Computed values

When Pt3HfSi4 in Pm is calculated with r2SCAN, the unit-cell edge length a is 5.663 Å, the length of lattice vector b is 3.636 Å, the unit cell dimension c is 6.237 Å, the crystal density is 11.33 g cm⁻³, the average distance from each atom to its closest neighbor is 2.469 Å and the ∠(a, c) of the conventional cell is 90.64 °. We ran PBE+U on Rb3MgFe2F9 in P63/mmc and found that its maximum atom-resolved spin moment is 3.780 μB. We ran r2SCAN on InVSe4 in P21/c (no spin) and found that its electronic density of states near the Fermi level (within about 0.4 eV) is 0.640 states/eV per atom. We ran LDA on TiSe2 in P42/nmc (at 8 GPa) and found that its V/N is 19 A^3/atom. In experiments on TiSe2 (P-3m1) at ambient pressure, the volume is 21.80 Å³/atom (diffraction). We ran PET-OMat-S (machine-learned potential) on Li4Fe3NiO8 in R-3m (-1.2% biaxial strain in the (0001) plane) and found that its V/N is 9 A^3/atom. When Al2B4N3P3 in Cm is calculated with PBEsol, the mean first-shell distance ⟨R⟩ for the Al site is 1.874 Å. When TaSrNO2 in C2/m is calculated with HSE06@PBE, the calculated band gap is 2.5 eV. In the lab, TaSrNO2 (perovskite, I4/mcm) shows an optical gap of 2.2 eV (diffuse reflectance). We ran HSE06@PBE on vacancy-ordered double perovskite Rb2SnBr6 in Fm-3m (-2.25% biaxial strain in the (001) plane) and found that its calculated band gap is 2.1 eV. When WTaN2 in Amm2 is calculated with PBEsol, the heat of formation is -0.8 eV atom⁻¹. We ran PBEsol on ordered K0.5Na0.5BiHf2O6 in Pmm2 and found that its unit-cell edge length a is 5.730 Å, its length of lattice vector b is 8.208 Å, its unit cell dimension c is 5.890 Å, its crystal density is 8.309 g cm⁻³, its average distance from each atom to its closest neighbor is 2.103 Å and its d_min(O–first shell) is 2.002 Å. We ran rVV10 on H4FeMnO4 in P2/m (remark: not the ground state) and found that its crystal density is 3.386 g cm⁻³, its average distance from each atom to its closest neighbor is 1.218 Å, its unit-cell edge length a is 4.584 Å, its length of lattice vector b is 3.318 Å, its unit cell dimension c is 5.766 Å and its ∠(a, c) of the conventional cell is 90.00 °. We ran PBE+U on V6Na3O13 in C2/m and found that its heat of formation is -2.4 eV atom⁻¹.